| compound | symmetry | functional | remark | formation energy from the elements [eV per atom] | measured |
|---|---|---|---|---|---|
| HfSiO4 | F222 | WC | doubtful: it includes the strain energy of another functional's geometry | -2.96 | HfSiO4 (I41/amd): formation enthalpy -2050 kJ/mol (powder, 298 K, drop solution calorimetry) |
| ZnFeC₂O₆ | #148 | PBE | - | -1.30 | - |
| Be3CS | P3m1 | PBE+D2 | doubtful: it includes the strain energy of another functional's geometry | -0.14 | - |
| potassium ozonide (KO₃) | #140 | SevenNet-l3i5 (machine-learned potential) | - | -0.65 | formation enthalpy -259.8 kJ/mol (powder) |